Calculated properties

Crystal, Symmetry, System, experimental value, Theory, Remark, Result
CoCN2, R-3m, -, "CoCN2 (P63/mmc): volume = 10.49 Å³/atom (293 K, diffraction)", r2SCAN, -, mean atomic volume 9 Å³ per atom
Sc4Zn3AgSn4, Imm2, -, -, r2SCAN, -, mean atomic volume 20 Å³ per atom
ordered AlP0.8As0.2, I-4, pressure: 0.5 GPa, -, r2SCAN, -, lattice constant a 8.698 Å; cell length c 5.502 Å; density 2.663 g/cc; average nearest-neighbor distance 2.373 Å; minimum first-shell coordination distance d_min of As 2.439 Å; distance from As to its farthest first-shell neighbor 2.439 Å
Y2PtN2, I4/mmm, -, -, MACE-MPA-0 (machine-learned potential), -, Hill shear modulus 76.86 GPa; polycrystalline Young's modulus (Hill) 188.5 GPa; C11 244.9 GPa; C12 82.74 GPa; C13 45.08 GPa; C33 206.5 GPa
PbAs2S4, R-3m, -, -, r²SCAN+rVV10+SOC, -, conduction-band effective mass 0.24 m0
Ti2PtNiGe2, R3m, -, -, PBEsol, without LO-TO splitting, highest-frequency Γ mode without LO–TO splitting 295 cm^-1
RbLa2TlSe4, P-6m2, -, -, r2SCAN, -, heat of formation -1.9 eV atom⁻¹
ordered Cu3Al0.5Ga0.5, P-6m2, -, -, PET-MAD-S 1.6 (machine-learned potential), -, heat of formation -0.2 eV atom⁻¹
LaScGeO5, C2/c, -, -, HSE06, -, theoretical band gap E_g 5.7 eV
SrTiSb, I4/mmm, +0.5% biaxial strain in the (110) plane, -, r2SCAN, -, lowest Γ-point phonon frequency excluding acoustic modes (imaginary reported as negative) 79.16 cm^-1
Mg2Hg2Se3Te, P3m1, (0001)-plane biaxial strain: +1%, -, HSEsol, -, "theoretical lowest direct band-gap energy E_dir 0.786 eV; energy relative to the unstrained structure 1.535 meV per atom; average in-plane normal stress (+ tensile, − compressive) 0.846 GPa"
RbSrCaO6I, R3, pressure: 10 GPa, -, r²SCAN+D4, -, mean atomic volume 14 Å³ per atom
RuP, Cmcm, -, -, mBEEF, -, density of electronic states g(E) within roughly 0.2 eV on either side of the Fermi level 0.481 states/eV per atom; mean Fermi velocity ⟨v_F⟩ 5.619 10⁵ m/s
TiSn2S3Se3, R3, -, -, r²SCAN+D3(BJ), doubtful: the gap is so narrow that the bands may be inverted, conduction-band effective mass 0.55 m0
ordered Sc0.5In0.5N, R-3m, (0001)-plane biaxial strain: +0.8%, -, rSCAN, -, theoretical band gap E_g 2.3 eV
TiOs2Si, Fm-3m, -, -, HSE06, -, lowest Γ-point phonon frequency excluding acoustic modes (imaginary reported as negative) 210.7 cm^-1
CdZn2S2Se, C222, -, -, PET-OMat-S+D3(BJ) (machine-learned potential), -, mean atomic volume 20 Å³ per atom
Ca2AuCuP2, P-6m2, -, -, PBEsol, -, density of electronic states g(E) within roughly 0.2 eV on either side of the Fermi level 0.227 states/eV per atom
MgHfO3, C2/m, -, -, r2SCAN, doubtful, directionally averaged hole effective mass (harmonic mean) 2.211 m0
LaTaO4, P2/c, -, -, WC, -, theoretical lowest direct band-gap energy E_dir 4.087 eV
NaLiCdTiO4, I-4, -3% biaxial strain in the (001) plane, -, M08-SO, -, theoretical band gap E_g 6.9 eV
Ti3N, P6_322, -, -, PET-OMat-S (machine-learned potential), -, heat of formation -1.0 eV atom⁻¹
Pb2TiNbO6, P4/mmm, "biaxially strained by +2% in the (001) plane, cell otherwise fixed", -, CHGNet 0.3.0 (machine-learned potential), -, "energy relative to the unstrained structure 13.13 meV per atom; average in-plane normal stress (+ tensile, − compressive) 7.446 GPa"
Zr2MoAu, Fm-3m, (001)-plane biaxial strain: +2%, -, EAM (force field), -, "energy relative to the unstrained structure 1.290 meV per atom; average in-plane normal stress (+ tensile, − compressive) 0.643 GPa"
Sc4AsSb2Bi, P2/m, -, -, r2SCAN, -, lowest Γ-point phonon frequency excluding acoustic modes (imaginary reported as negative) 73.32 cm^-1
In7As2Sb5, R3m, "uniaxially strained by +1.5% along [11-20], zero transverse strain", -, HSE06, -, energy relative to the unstrained structure 1.988 meV per atom; tension-positive uniaxial stress 1.257 GPa
LaPd4Cu, Cmmm, -, -, optB88-vdW, doubtful: it includes the strain energy of another functional's geometry, heat of formation -0.6 eV atom⁻¹
CuAu-ordered InCuS2, P-4m2, -, "InCuS2 (chalcopyrite, I-42d): bulk modulus = 71.1 GPa", PBEsol, -, bulk elastic modulus 77 GPa
HfSn2GeO8, Immm, -, -, PBEsol, -, static ε_r 20
emplectite (CuBiS2), -, "ε_[001] = -0.8%, uniaxial", -, r2SCAN, -, distance from Bi to its farthest first-shell neighbor 2.676 Å; mean lateral strain ε_lat 0.274 %
AgAlS2, P3m1, -, volume = 18.14 Å³/atom (diffraction), r2SCAN, -, mean atomic volume 18 Å³ per atom
Sr2Au, Pnnm, -, -, PBEsol, -, Θ_D (elastic) 135.2 K